{"compound": "Mn2As", "space_group": "P4/nmm", "system": "-2.4% uniaxial strain along [110]", "method": "GGA-PBEsol", "average lateral strain [%]": 0.474}
{"compound": "orthorhombic RhPtO₄", "space_group": "#65", "system": "+1.5% uniaxial deformation along [010]", "method": "GGA-PBEsol", "mean atomic volume [Å3/atom]": 11}
{"compound": "cubic perovskite PbSnO3", "space_group": "Pm-3m", "system": "started as Pmmm", "method": "LDA", "theoretical smallest direct gap [eV]": 2.354, "expt.": "PbSnO3 (Fd-3m): band gap = 2.8 eV (powder, UV-vis diffuse reflectance)"}
{"compound": "triclinic Ag₂ZnHgAs₂S₆", "space_group": "#1", "method": "r²SCAN", "electron band mass [mₑ]": 0.57}